First-principles data

Task: estimate the GGA-PBE result for B2 cesium iodide.
Answer: lattice parameter along the a axis 4.670 Å, mass density 4.235 g/cm^3, mean NN distance 4.045 Å and mean interatomic distance between iodine and its 8 nearest neighbouring atoms 4.045 Å
Experiment gives CsI (Pm-3m) a = 4.57 Å (298 K) and a density of 4.51 g/cm³ (CsCl type).

Task: estimate the DFT-LDA result for the cubic cadmium(II) fluoride(110) surface (9.5-Å-thick slab).
Answer: calculated electronic band gap 2.61 eV
As measured, bulk CdF2 (Fm-3m) has a band gap of 8.0 eV (approximate).

Q: What does WC give for monoclinic Co1 Pt1 Ru2 Si8 [P2/m]?
A: The electronic density of states near the Fermi level (within about 0.4 eV) is 0.406 states/eV per atom.

Task: estimate the GGA-PBEsol result for hexagonal TiO$_{2}$ (titania) [P6$_{2}$22].
Answer: volume per atom 19.6 Å^3/atom
Experimentally, TiO2 (P42/mnm) has a volume of 10.41 Å³/atom (diffraction).

Q: What does GGA-PBE give for Cd substituting for Pd in PdNiZn2 [Pmmm] (1 in 8)?
A: The electronic density of states near the Fermi level (within about 0.4 eV) is 0.344 states/eV per atom.

Q: What does GGA-PBEsol give for rhombohedral Cu3 S1 Se3 V1 [R3m]?
A: The volume per atom is 20.4 Å^3/atom.

Task: estimate the GGA-PBEsol result for the (11-20) surface of InScZnO4 [R3m] (6.8 Å film).
Answer: mean NN distance 1.971 Å, film thickness measured between the outermost atomic centers 5.258 Å and minimum nearest-neighbour distance 1.880 Å

Task: estimate the GGA-PBEsol result for a neutral Al vacancy (next to 3 Ag and 9 Al) in AgAl6 [C2/m] (28-atom cell).
Answer: electronic density of states near the Fermi level (within about 0.4 eV) 0.424 states/eV per atom